Computed values

Compound, Symmetry, Case, experiment, Theory, Remark, Result
CaGeH6, R-3, -, -, rMS-RPBEl, -, volume 11 Å³/atom
orthorhombic C2 U1 V1, "Pnma, #62", +2.25% uniaxial deformation along [001], "C2 U1 V1 (Pnma): a = 5.523, b = 3.25, c = 10.714 Å (on the paper's own axes)", DFT (r2SCAN), -, lattice constant a 5.525 Å; lattice constant b 3.165 Å; lattice constant c 10.98 Å; density 10.83 g/cm³; mean distance to the nearest neighbour 2.155 Å; shortest distance from C to its first shell of neighbours 2.059 Å
1T-HfTe2, P-3m1, -, -, rev-vdW-DF2, -, volume 30 Å³/atom
tetragonal CHN, -, P = 0.5 GPa, -, HSE06+BSE, -, binding energy of the lowest direct exciton 4.438 eV; energy of the lowest bright exciton 5.164 eV; refractive index at 589 nm with excitons 1.633
cubic LaAlO3, "Pm-3m, #221", -, volume 11.11 Å³/atom (diffraction), DFT (r2SCAN), -, volume 11 Å³/atom
monoclinic Cr1 Te2, "C2/m, #12", -, -, SevenNet-0 (machine-learned potential), doubtful: it includes the strain energy of another functional's geometry, formation energy -0.3 eV/atom
trigonal ordered AlP0.5Sb0.5, "P3m1, #156", constrained to the Ga2PSb lattice, -, hybrid DFT (HSE06), -, calculated band gap 1.0 eV
tetragonal Cu2 Lu1 O2 Sc1 Se2, "P4mm, #99", P = 20 GPa, -, SevenNet-l3i5 (machine-learned potential), -, volume 13 Å³/atom
ferroelectric orthorhombic ZrO2, -, -, ZrO2 (P21/c): band gap 5.5 eV, GW (G₀W₀@PBE), -, calculated band gap 5.4 eV
α-AgGaO2, R-3m, +1.5% biaxial strain in the (0001) plane, -, SevenNet-l3i5 (machine-learned potential), -, "energy relative to the unstrained cell 4.196 meV/atom; mean in-plane stress, positive in tension 3.472 GPa"
monoclinic Hf2 Ni2 Pd2 Sb4 Ti1, "Pm, #6", P = 16 GPa, -, PET-OMat-S (machine-learned potential), -, volume 17 Å³/atom
tetragonal As1 Bi1 Sc2, "P4/mmm, #123", -, -, hybrid DFT (HSE06), -, formation energy -1.1 eV/atom